Calculated properties

According to r²SCAN+SOC, Li4PbRh4Si3 [I4mm] has a volume of 17 Å^3/atom. At the r²SCAN+D3(BJ) level, BaLaSi2 [Cmcm] shows a volume of 29 Å^3/atom. In the lab, Cl6Rb3Sc (Fm-3m) shows a volume of 30.52 Å³/atom (293 K, diffraction). According to HSE06, Cl6Rb3Sc [R-3] has a volume of 34 Å^3/atom. In the lab, AuCa3N (Pm-3m) shows a volume of 22.42 Å³/atom (diffraction). At the PET-MAD-S 1.6 (machine-learned potential) level, cubic antiperovskite AuCa3N shows a volume of 22 Å^3/atom. At the TM level, MoNbPdZr [F-43m] shows a volume of 17 Å^3/atom. At the r²SCAN+rVV10 level, MoS2Te2Ti [P-6m2] shows a volume of 22 Å^3/atom. According to PBEsol, BaMn2Sb2Sn2Sr [Amm2] has a volume of 27 Å^3/atom. According to OFR2, CrB-type ScSi [Cmcm] has a volume of 18 Å^3/atom. At the HSE06 level, Cl6Cs2GeMg [Fm-3m] shows a volume of 28 Å^3/atom. According to rVV10, SnPtS2Se2 [P3m1] has a volume of 23 Å^3/atom. At the BEEF-vdW level, AgCuInTe4Tl [I-4] shows a volume of 35 Å^3/atom. Measurements on GaN (P63mc) find a volume of 11.52 Å³/atom (diffraction). According to GFN1-xTB (tight binding), zinc-blende GaN [F-43m] has a volume of 13 Å^3/atom. In experiments on unstrained BeO (P63mc), the volume is 6.90 Å³/atom (diffraction). At the r2SCAN level, wurtzite BeO ((11-20) biaxial strain, ε = -1.5%) shows a volume of 7 Å^3/atom. At the optB88-vdW level, AlPSSi [P3m1] shows a volume of 21 Å^3/atom. At the vdW-DF2 level, NbS2Se2Sn [P-3m1] shows a volume of 25 Å^3/atom. According to PBEsol, Ga4P2AsSb [Pmm2] has a volume of 23 Å^3/atom.